Fe2Co3Ag3 [Pmmm, orthorhombic] was studied in EAM (force field) (remark: without LO-TO splitting), where its highest-frequency Γ mode without LO–TO splitting equals 243 1/cm. alpha-cristobalite SiO2 [P41212] was studied in BKS (force field), where its total-energy difference E − E_Fddd equals 28.27 meV/atom. Within rev-vdW-DF2, SiC [P3m1] is found to have a DOS within ~0.2 eV of EF of 0.261 states/eV per atom. BaSrTi2O6 [P4/mmm] was studied in r²SCAN, where its conduction-band effective mass equals 0.62 m_0. Pb4S3Te [Cm, monoclinic] was studied in GGA-PBEsol, where its mean Pb-site bond distance (CN = 4) equals 2.930 angstrom. Within PW91, SrCeO3 [P3m1] (-4.5% biaxial strain in the (0001) plane) is found to have a calculated VBM–CBM gap of 1.99 eV. Pt2Pd2GeSi3 [Pm, monoclinic] (at 20 GPa) was studied in r²SCAN, where its distance from platinum to the furthest atom in its first coordination sphere equals 2.888 angstrom and its volumetric strain equals -8.983 %. Experimentally, HfSiO4 (I41/amd) has a volume of 10.73 Å³/atom (diffraction). HfSiO4 [F-43m] was studied in GGA-PBE, where its atomic volume equals 23.0 Å³ per atom.